First-principles data

rhombohedral zinc silicon diphosphide in R3m, No. 160; PBEsol; density of states within about 0.4 eV of the Fermi level 0.162 states/eV per atom
AlInB4 in Pmmm, 1 + 1 superlattice; r²SCAN; density of states within about 0.4 eV of the Fermi level 0.146 states/eV per atom
orthorhombic Cu<sub>2</sub>V<sub>5</sub>Ta<sub>5</sub> in Pmmm, No. 47, superlattice, 1/1 stacking; PBEsol; bulk modulus 193 GPa
Zr2PdAuGa2 in P-6m2, 1 + 1 superlattice; HSE06; volume 17.6 Å³ per atom
tetragonal CoWTiNb in P4mm, No. 99; LDA; density of states within about 0.4 eV of the Fermi level 0.923 states/eV per atom
LiMgPdSn-type GaCoFeMn, superlattice, 1/1 stacking; r²SCAN; density 8.255 g/cm³; mean distance to the nearest neighbour 2.501 Å; lattice constant a 5.775 Å; mean distance from Mn to its 8 nearest neighbours 2.501 Å; mean distance from Fe to its 8 nearest neighbours 2.501 Å [observed: GaCoFeMn (F-43m): a = 5.81 Å (powder XRD)]
tetragonal ZnAgPd<sub>2</sub> in P4/mmm, No. 123; MACE-MPA-0 (machine-learned potential); elastic constant C44 68.49 GPa; Poisson's ratio (Hill average) 0.338; longitudinal speed of sound in a polycrystal 4.162 km/s; transverse speed of sound in a polycrystal 2.059 km/s; elastic Debye temperature 275.5 K
monoclinic W<sub>4</sub>TiHfN<sub>2</sub> in P2<sub>1</sub>/m, No. 11, superlattice, 2/2 stacking; TM; calculated band gap 0.00 eV